DFT results

[PBE0@PBE] monoclinic antimony(III) sulfide (space group No. 12), (001)-plane biaxial strain: -3%: theoretical smallest direct gap = 1.916 eV [experiment: unstrained Sb2S3 (Pnma): smallest direct gap 1.72 eV (single crystal, optical absorption)]
[TPSS] wurtzite InAs (space group P63mc): volume = 29 Å³/atom [experiment: InAs (F-43m): volume 27.79 Å³/atom (diffraction)]
[PET-OMat-S (machine-learned potential)] Cd3MnS4 (space group Amm2): shear modulus (Hill average) = 16.01 GPa, Young's modulus (Hill average) = 43.74 GPa, Poisson's ratio (Hill average) = 0.366, longitudinal speed of sound in a polycrystal = 4.188 km/s, transverse speed of sound in a polycrystal = 1.926 km/s, elastic Debye temperature = 220.9 K
[PET-MAD-S 1.6 (machine-learned potential)] monoclinic AlI2P2Sb (space group No. 10) (remark: doubtful: it relaxed to a cell whose proportions differ from the given one's by over 8%): lowest optical phonon at the zone centre (negative if imaginary) = -33.72 cm⁻¹